cubic Co3O4: calculated and measured properties

Cohesive energy
- expt.: 4.6535 eV per atom (cubic, 0 K)
- expt.: 3162 kJ/mol, or 4.682 eV per atom (standard enthalpy of atomisation at 298 K)
- calculated, PBE: 4.96 eV/atom
- calculated, r2SCAN+rVV10: 5.18 eV/atom
- calculated, r2SCAN: 5.01 eV/atom

Volume
- expt.: 9.37 Å³/atom (diffraction)
- expt.: 9.43 Å³/atom (301 K, diffraction)
- expt.: 9.43 Å³/atom (296 K, diffraction)
- calculated, rev-vdW-DF2: 9.34 Å³/atom
- calculated, LDA: 8.77 Å³/atom
- calculated, AM05: 9.08 Å³/atom
- calculated, PBE: 9.469 Å³/atom
- calculated, PET-OMat-S (machine-learned potential): 9.626 Å³/atom
- calculated, B3LYP: 9.61 Å³/atom
- calculated, revTPSS: 9.35 Å³/atom
- calculated, PBE0: 9.33 Å³/atom
- calculated, PBEsol: 9.078 Å³/atom
- calculated, r2SCAN: 9.3 Å³/atom
- calculated, vdW-DF2: 10.16 Å³/atom
- calculated, HSE06: 9.33 Å³/atom
- calculated, r2SCAN+U+rVV10: 9.36 Å³/atom
- calculated, r2SCAN+U, at 300 K with vibrations: 9.56 Å³/atom

Lattice thermal conductivity at 300 K
- expt.: 12.8 W/(m K) (thermal conductivity)
- calculated, r2SCAN+U: 67 W/(m K)